Computed values

When an Al-on-Ga substitution (12-fold site) in AgGa6 (P4/mmm, tetragonal) (sublattice concentration 1/24) is calculated with vdW-DF3-opt2 (remark: doubtful: it includes the strain energy of another functional's geometry), the substitutional energy is -0.07 eV. We ran TASK on a Ge-on-O substitution (2-fold site) in palmierite-type Ba3Nb2O8 (R-3m, rhombohedral) (sublattice concentration 1/32) and found that its total spin magnetic moment of the cell is 1.997 μ_B and its largest local spin magnetic moment μ_spin is 0.694 μ_B. When As substituting for S (next to 1 Mn and 2 Ni) in a sheet of MnNiS4 (1 in 24) is calculated with HSE (remark: doubtful), the valence band maximum below the vacuum level is 5.93 eV. When KZrTe2(11-20) (R3m, rhombohedral) (6.1 Å thick film) is calculated with r²SCAN, the calculated band gap is 0.00 eV. When Mg3N2(10-10) (P6_3/mmc, hexagonal) (6.0 Å thick film) is calculated with vdW-DF-cx, the electron affinity χ is 3.03 eV. We ran r²SCAN on Ca2Pt2In (C2/c, monoclinic) and found that its cell length a is 10.11 angstrom, its length of lattice vector b is 5.687 angstrom, its unit-cell parameter c is 8.138 angstrom, its theoretical density is 8.589 g/cm^3, its nearest-neighbor distance averaged over all atoms is 2.803 angstrom and its conventional unit cell angle β is 104.6 degrees. When Ca2Pt2In (C2/c) is measured, a = 10.043, b = 5.689, c = 8.131 Å (X-ray powder and single-crystal diffraction, on the paper's own axes). When CdZn3Se4 (I-42m, tetragonal) is calculated with r²SCAN, the average volume per atom is 24.0 Å³ per atom. We ran HSE on a neutral missing Ge atom (site 2 of 7) in Ge7Si3 (Cm, monoclinic) (calculated in a cell of 30 atoms) and found that its calculated HOMO-LUMO energy gap ΔEHL is 0.000 eV.